Lu2CdSe4 [Fd-3m] was studied in DFT-HSE06, where its calculated energy band gap equals 1.51 eV.
Experiment gives TeO3 (R-3c) a formation enthalpy of -83.6 kcal/mol, or -0.906 eV/atom. Within DFT-r2SCAN, beta-TeO3 is found to have a formation energy of -0.93 eV/atom.
ZnAlON [P3m1] was studied in r2SCAN+rVV10, where its ρ equals 4.66 g cm⁻³, its ΔE vs. competing phases equals 6 meV atom⁻¹ and its energy of cohesion equals 4.99 eV/atom.
Within DFT-r2SCAN, the Sr-Pd-Zn compound SrPd3Zn2 [P6/mmm] is found to have a square root of the Fermi-surface average of v_F² of 8.32 10⁵ m/s, an a-axis plasma energy ħω_p of 3.58 eV, a plasma frequency along the b axis of 3.58 eV and an ωp (E ∥ c) of 7.52 eV.
Within r2SCAN+rVV10, the (110) surface of Bi2SbSe4 [C2/m] is found to have a surface energy of 0.25 J/m².
Within r2SCAN+rVV10, Ba3Au2O [Cmcm] is found to have a formation energy of -1.38 eV/atom.
LiMnTiO4 [Imma] was studied in r2SCAN+U, where its maximum on-site magnetic moment equals 3.34 μB, its saturation magnetic polarisation Js equals 0.00 T and its energy gain of the FM state over the most stable alternative spin configuration equals -47 meV per magnetic atom.
a Cu2ZnGeSeS3(021) slab [Cm] was studied in DFT-r2SCAN (remark: may be polar), where its surface energy equals 0.54 J/m².
Within DFT-r2SCAN, a (001) slab of hafnium zirconium zinc nitride Hf2ZrZnN [Cmcm] is found to have a surface energy of 2.06 J/m².
the strontium vanadium oxide Sr4V3O10 [I4/mmm] was studied in DFT-r2SCAN, where its formation energy equals -3.04 eV/atom.
RhSbO4 [I41md] was studied in r2SCAN+U, where its ρ equals 7.15 g cm⁻³ and its ΔE vs. competing phases equals -43 meV atom⁻¹.
La6Fe11Al3 [I4cm] was studied in r2SCAN+DMFT at 600 K with a fixed double counting, where its T_vis of a 10 nm metal film from DMFT equals 22 %, its paramagnetic gap from the DMFT optics calculation equals 0.0 eV, its ratio of DMFT to DFT optical spectral weight up to 0.5 eV equals 103 %, its DMFT-calculated linear absorption coefficient for 5000 nm light equals 24.2 per μm, its reflectance at a wavelength of 5000 nm from dynamical mean-field theory equals 81 % and its flat-surface solar absorptivity calculated by DMFT equals 35.6 %.
Hf5O2N5 [C2/m] was studied in DFT-r2SCAN, where its intrinsic (phonon-limited) resistivity along the easy transport direction at 300 K equals 22.82 μΩ cm.
the lanthanum rhodium selenide La3RhSe2 [Immm] was studied in DFT-r2SCAN, where its ρ equals 6.62 g cm⁻³, its ΔE vs. competing phases equals 39 meV atom⁻¹, its energy of cohesion equals 5.45 eV/atom and its electronic DOS g(EF) equals 0.83 per eV per atom.
Experimentally, CsSbSe2 (P21/c) has a volume of 35.65 Å³/atom (diffraction). CsSbSe2 [P21/c] was studied in DFT-r2SCAN, where its mean atomic volume equals 36.9 A^3/atom.
Within DFT-r2SCAN, the Li-Ir-In compound Li2IrIn [F-43m] is found to have a width of the hyperbolic energy window of 0.00 eV, a chroma of 6, a CIE L* of 84, a CIELAB red–green component of 1, a b* value of 6 and a minimum plasma frequency over polarization directions of 6.14 eV.
Within linear response in r2SCAN, Ti5N2 [C2/c] is found to have an electron-phonon coupling constant λ of 0.35.
Ba5Sb2O2 [P4/mmm] was studied in DFT-r2SCAN, where its formation energy equals -1.97 eV/atom.
YInO3 [Pnma] was studied in HSE06, of the electrons alone, at long wavelengths, where its birefringence δ equals 0.039 and its refractive index equals 2.002.
Within DFT-r2SCAN, GdMgGaO4 [Pnma] is found to have a B0 of 176 GPa.
Within DFT-r2SCAN, the gallium vanadium oxide Ga4V2O9 [P-3c1] is found to have a calculated energy band gap of 0.34 eV.
Within DFT-r2SCAN, the terbium scandium sulfide TbScS3 [Pnma] is found to have a r2SCAN electron-phonon coupling constant λ at a doping of 0.05 holes per atom of 0.30, a logarithmic average frequency of the Eliashberg function α²F(ω) from r2SCAN with 0.05 doped holes per atom of 13.2 meV, an anisotropic Tc at a doping of 0.05 holes per atom (r2SCAN) of 0.2 K and a r2SCAN Tc for p-type doping of 0.05 holes per atom of 0.0 K.
The (211) surface of Hf6In2N [Fm-3m] was studied in DFT-r2SCAN, where its surface energy equals 1.91 J/m².
InAl3N4 [Cm] was studied in a calculation of effective masses (r2SCAN on HSE06's structure, without spin-orbit coupling), where its electron density-of-states effective mass equals 0.26 m₀, its DOS effective mass md* for holes equals 3.54 m₀, its mean hole effective mass mh* equals 1.51 m₀, its minimum energy separation to the next conduction band for states near the CBM equals 2.03 eV, its m*e along the lightest axis equals 0.25 m₀ and its m*e along the heaviest axis equals 0.28 m₀.